Computed values

Formula	Symmetry	System	Functional	Remark	Average volume per atom [Å3/atom]	measured
Pd3TeSSe4	P3m1, No. 156	-	r²SCAN+D3(BJ)	-	20	-
Ba2MgN6Ge6O6	R-3, No. 148	-	SevenNet-l3i5 (machine-learned potential)	-	16	-
Mo3InO9	P6mm, No. 183	+2.4% uniaxial strain along [0001]	DFT-r2SCAN	-	15	-
W2ReS3Se3	Cm, No. 8	-	r²SCAN+D3(BJ)	-	19	-
TiNb2MoO6	R3, No. 146	-	DFT-PBEsol	-	11	-
Na2US3	C2/m	-	DFT-PBEsol	-	22	-
Mg2SiGe2	R3m, No. 160	-	PET-OMAD-S (machine-learned potential)	-	24	-
Ba2SrTi3O9	Cm, No. 8	-	rigid-ion Morse (force field)	doubtful	13	-
TiRh2Al5	Cm, No. 8	-0.8% uniaxial strain along [001]	DFT-PBEsol	-	15	-
PtCu2Al3	P-3m1, No. 164	-	DFT (LDA)	-	13	-
Pb4SnS2Se3	R-3m	-2% biaxial strain in the (0001) plane	DFT-r2SCAN	-	27	-
C18H14O2S2	P-1, No. 2	-	rVV10	-	10	volume = 10.94 Å³/atom (293 K, diffraction)
As4N6O	Pnnm, No. 58	-	r²SCAN+D4	-	16	-
AgCu2AsSe4	I-42m	-	DFT-PBEsol	-	22	-
In5AlN3As3	P3m1, No. 156	-	SevenNet-0 (machine-learned potential)	-	21	-
Mn5NiCu4	P3m1, No. 156	-	DFT-PBEsol	not the ground state	11	-